First-principles data

At the WC level, CdZnO2 in P3m1, No. 156 (remark: without LO-TO splitting) shows a highest phonon wavenumber at q = 0 (without LO–TO splitting) of 555 cm^-1. According to PET-OMAD-S (machine-learned potential), AlGa2P2As in I-4m2, No. 119 (remark: without LO-TO splitting) has a highest phonon wavenumber at q = 0 (without LO–TO splitting) of 427 cm^-1. According to PBEsol, InBP2 in R3m, No. 160 (remark: without LO-TO splitting) has a highest phonon wavenumber at q = 0 (without LO–TO splitting) of 719 cm^-1. At the PBE level, SnSiO4 in Cmmm (remark: without LO-TO splitting) shows a highest phonon wavenumber at q = 0 (without LO–TO splitting) of 802 cm^-1. According to r²SCAN, a sheet of PdTe2 (+1% biaxial strain in its plane) (remark: without LO-TO splitting) has a highest phonon wavenumber at q = 0 (without LO–TO splitting) of 213 cm^-1. According to PBEsol, Au4NF in P-43m (at 2.5 GPa) (remark: without LO-TO splitting) has a highest phonon wavenumber at q = 0 (without LO–TO splitting) of 688 cm^-1. At the PW91 level, cubic CsO4Cl in F-43m (remark: without LO-TO splitting) shows a highest phonon wavenumber at q = 0 (without LO–TO splitting) of 996 cm^-1. At the PBEsol level, HgCd3S2Se2 in Pmm2, No. 25 (remark: without LO-TO splitting) shows a highest phonon wavenumber at q = 0 (without LO–TO splitting) of 270 cm^-1. At the PBEsol level, Si3Ge5 in Pmm2, No. 25 (-0.75% biaxial strain in the (100) plane) (remark: without LO-TO splitting) shows a highest phonon wavenumber at q = 0 (without LO–TO splitting) of 471 cm^-1. According to PET-OMAD-S (machine-learned potential), hexagonal-diamond Ge in P63/mmc, No. 194 (-1.5% uniaxial strain along [11-20]) (remark: without LO-TO splitting) has a highest phonon wavenumber at q = 0 (without LO–TO splitting) of 288 cm^-1. As measured, unstrained Ge (4-layer polytype, P63/mmc) has a highest zone-centre phonon of 299 cm⁻¹ (powder, Raman). At the PBE+D3(BJ) level, gamma-InSe in R3m (remark: without LO-TO splitting) shows a highest phonon wavenumber at q = 0 (without LO–TO splitting) of 222 cm^-1. As measured, it has a highest zone-centre phonon of 227 cm⁻¹ (gamma (layered), Raman). According to PET-MAD-S 1.6 (machine-learned potential), Rb2Te in P63/mmc, No. 194 (remark: without LO-TO splitting) has a highest phonon wavenumber at q = 0 (without LO–TO splitting) of 109 cm^-1. According to MACE-MPA-0+D3(BJ) (machine-learned potential), CdHgTe2 in P3m1 (remark: without LO-TO splitting) has a highest phonon wavenumber at q = 0 (without LO–TO splitting) of 137 cm^-1. At the LDA level, ZrNbSiN in R3m, No. 160 (remark: without LO-TO splitting) shows a highest phonon wavenumber at q = 0 (without LO–TO splitting) of 553 cm^-1. According to PET-OMAD-S (machine-learned potential), IrRhCu6 in P-6m2, No. 187 (remark: without LO-TO splitting) has a highest phonon wavenumber at q = 0 (without LO–TO splitting) of 264 cm^-1. According to r²SCAN, CdZn2O3 in P63mc, No. 186 (+2.4% uniaxial strain along [0001]) (remark: without LO-TO splitting) has a highest phonon wavenumber at q = 0 (without LO–TO splitting) of 579 cm^-1. According to PET-MAD-S 1.6 (machine-learned potential), Pb5Ge3Si2 in Cm, No. 8 (remark: without LO-TO splitting) has a highest phonon wavenumber at q = 0 (without LO–TO splitting) of 342 cm^-1. At the PET-MAD-S 1.6 (machine-learned potential) level, δ-WN (+2% biaxial strain in the (0001) plane) (remark: without LO-TO splitting) shows a highest phonon wavenumber at q = 0 (without LO–TO splitting) of 422 cm^-1. At the r²SCAN+rVV10 level, BP in Fmm2 (remark: without LO-TO splitting) shows a highest phonon wavenumber at q = 0 (without LO–TO splitting) of 981 cm^-1. Measurements on BP (zinc blende, F-43m) find a highest zone-centre phonon of 794 cm⁻¹ (300 K, Raman scattering). At the MS2 level, a sheet of GaS (remark: without LO-TO splitting) shows a highest phonon wavenumber at q = 0 (without LO–TO splitting) of 373 cm^-1. At the rigid-ion Morse (force field) level, CaZnO2 in P-4m2 (-1.5% biaxial strain in the (001) plane) (remark: doubtful: it relaxed to a cell whose proportions differ from the given one's by over 8%; without LO-TO splitting) shows a highest phonon wavenumber at q = 0 (without LO–TO splitting) of 611 cm^-1. At the PBE level, Al2PSb in R3m, No. 160 (on the lattice of Al2AsSb) (remark: without LO-TO splitting) shows a highest phonon wavenumber at q = 0 (without LO–TO splitting) of 377 cm^-1. According to PET-OMat-S (machine-learned potential), Nb2VRe in P2/m, No. 10 (remark: without LO-TO splitting) has a highest phonon wavenumber at q = 0 (without LO–TO splitting) of 280 cm^-1. According to PBE, Cs3AlF6 in Fm-3m (remark: without LO-TO splitting) has a highest phonon wavenumber at q = 0 (without LO–TO splitting) of 517 cm^-1. According to SevenNet-l3i5 (machine-learned potential), In2GaPAs2 in Cm (+1% biaxial strain in the (001) plane) (remark: without LO-TO splitting) has a highest phonon wavenumber at q = 0 (without LO–TO splitting) of 324 cm^-1. According to MACE-MPA-0 (machine-learned potential), HgSTe4 in Pmmn, No. 59 (remark: without LO-TO splitting) has a highest phonon wavenumber at q = 0 (without LO–TO splitting) of 205 cm^-1. According to PBEsol, BaSr2Ti3O9 in P-3m1, No. 164 (+2.25% biaxial strain in the (0001) plane, other dimensions held) (remark: without LO-TO splitting) has a highest phonon wavenumber at q = 0 (without LO–TO splitting) of 737 cm^-1. According to LDA, CsN2 in I4/mmm, No. 139 (remark: without LO-TO splitting) has a highest phonon wavenumber at q = 0 (without LO–TO splitting) of 1952 cm^-1. At the MACE-MPA-0+D3(BJ) (machine-learned potential) level, Cs2Ag2SiGeO6 in C2, No. 5 (remark: without LO-TO splitting) shows a highest phonon wavenumber at q = 0 (without LO–TO splitting) of 958 cm^-1. According to Stillinger-Weber (force field), Zn2SeTe in P3m1, No. 156 (remark: without LO-TO splitting) has a highest phonon wavenumber at q = 0 (without LO–TO splitting) of 314 cm^-1. At the GFN1-xTB (tight binding) level, Bi2Te3 in R-3m, No. 166 (+2.4% biaxial strain in the (0001) plane) (remark: without LO-TO splitting) shows a highest phonon wavenumber at q = 0 (without LO–TO splitting) of 169 cm^-1. Experimentally, unstrained Bi2Te3 (tetradymite, R-3m) has a highest zone-centre phonon of 134 cm⁻¹ (Raman spectroscopy). According to PET-OMat-S (machine-learned potential), CoNi3 in P4/mmm (remark: without LO-TO splitting) has a highest phonon wavenumber at q = 0 (without LO–TO splitting) of 250 cm^-1.